With GGA-PBEsol, we obtain for PtMn (P4/mmm) (+3% biaxial strain in the (100) plane) an atomic volume of 14.5 A^3/atom. In experiments on unstrained PtMn (P4/mmm), the volume is 13.79 Å³/atom (diffraction).